First-principles data

* cubic Cs₂SnH₆ (Fm3̄m): hybrid DFT (HSE06) calculated band gap 2.76 eV
* orthorhombic FeS₂: hybrid DFT (HSE06) calculated band gap 2.24 eV
* rhombohedral NaLiBrCl (R3m): hybrid DFT (HSE06) calculated band gap 5.83 eV
* tetragonal AgZnAuSiTe₄ (I4̄): HSE06+D3 calculated band gap 1.18 eV
* tetragonal ZnGa₂GeN₄ (I4̄2m): DD-r²SCANH with spin-orbit coupling calculated band gap 3.43 eV; vs experiment: ZnGa2GeN4 (alloy, P63mc): band gap = 3.02 eV
* cubic MgZr (Pm3̄m): DFT (r2SCAN) calculated band gap 0.00 eV
* YCl3 (R-3c): G0W0 with spin-orbit coupling calculated band gap 7.61 eV
* cubic Ca₂HgGe (Fm3̄m): DFT (r2SCAN) calculated band gap 0.00 eV
* monoclinic Ag₂AuGe₂Si₃P₆ (Cm): hybrid DFT (HSE06) calculated band gap 0.80 eV
* CdGeP₂ chalcopyrite: hybrid DFT (HSE06) calculated band gap 1.68 eV; vs experiment: band gap = 1.8 eV
* tetragonal BaPdF₄ (P4/mbm): hybrid DFT (HSE06) calculated band gap 3.71 eV
* TeO2 (P-3m1): hybrid DFT (HSE06) calculated band gap 0.32 eV; vs experiment: TeO2 (P41212): band gap = 3.58 eV (powder, 295 K, diffuse reflectance)
* AtI (Cmc21): hybrid DFT (HSE06) calculated band gap 1.16 eV
* triclinic La₄As₂O₄S₅ (P1): hybrid DFT (HSE06) calculated band gap 2.06 eV
* triclinic Sr₃Bi₄CdO₁₂ (P1): hybrid DFT (HSE06) calculated band gap 1.56 eV
* orthorhombic Pt₇I₈Br₆ (Cmce): hybrid DFT (HSE06) calculated band gap 0.54 eV
* Mg3B4O (R3m): DFT (r2SCAN) calculated band gap 0.00 eV
* monoclinic Y₂Bi₂O₇ (P2₁): hybrid DFT (HSE06) calculated band gap 2.36 eV
* monoclinic Na₃MgBiSe (Cc): hybrid DFT (HSE06) calculated band gap 1.08 eV
* cubic Li₃La₃Bi₄ (I4̄3d): hybrid DFT (HSE06) calculated band gap 0.57 eV
* orthorhombic Y₃AlO₆ (Cmc2₁): hybrid DFT (HSE06) calculated band gap 6.08 eV
* tetragonal Pb₂TiO₄ (P4₂/mbc): r²SCANh calculated band gap 2.72 eV
* monoclinic PtSnO₄ (P2/m): DD-r²SCANH with spin-orbit coupling calculated band gap 1.85 eV
* SmN (P63mc): hybrid DFT (HSE06) (remark: 4f levels left out) calculated band gap 1.80 eV; vs experiment: SmN (Fm-3m): optical gap = 1.3 eV (give or take 0.1, at an unstated temperature, by optical reflection and transmission, on a polycrystalline film)